At the r²SCAN level, marcasite FeS$_{2}$ shows an average volume per atom of 13.5 Å^3/atom. Experimentally, FeS2 (Pnnm) has a volume of 13.61 Å³/atom (diffraction).
According to r²SCAN+rVV10, SnWS2Se2 (P-3m1) has a formation energy from the elements of -0.41 eV/atom.
At the optB88-vdW level, Sr2PtGe (R3m) shows a N(E) within ~0.2 eV of E$_{F}$ of 0.715 states/eV per atom.
At the r²SCAN level, rhombohedral ErRbS$_{2}$ (No. 166) (at 2 GPa) shows a net magnetization of 0.75 μB per atom.
According to GGA-PBEsol, UNi2P2 (I4/mmm) (remark: doubtful: the average over energy may be far from the value at the Fermi level itself, and can even change the other way) has a N(E) within ~0.2 eV of E$_{F}$ of 1.308 states/eV per atom.
At the GFN1-xTB (tight binding) level, tetragonal C$_{3}$Si$_{5}$ (No. 115) shows a N(E) within ~0.2 eV of E$_{F}$ of 0.405 states/eV per atom.
At the HSE06+D3 level, C4H20B4Cl2N2O6 (P-1) (at 2 GPa) shows a calculated bandgap energy of 5.30 eV.
According to GGA-PBEsol, tetragonal CuSe$_{2}$Tl (No. 115) (remark: without LO-TO splitting) has a maximum zone-center phonon frequency (no LO-TO splitting) of 191 cm^-1.
At the revTPSS level, tetragonal AgMn$_{2}$Se$_{4}$Sn (No. 121) shows a net magnetization of 0.00 μB per atom.
At the PET-OMat-S (machine-learned potential) level, tetragonal Al$_{2}$CuIr$_{2}$MnZr$_{2}$ (No. 115) (P-4m2 order with 67% unlike pairs) shows a ΔE relative to the P-4m2 ordered structure (100% unlike pairs) of 43.18 meV per atom.
According to r²SCAN, Co2Pt2Ni3 (R3m) has a net magnetization of 0.93 μB per atom.
At the HSE level, Rb2MgCdF6 (Fm-3m) (+2% biaxial strain in the (001) plane, other dimensions held) shows a CBM effective mass of 0.53 m₀.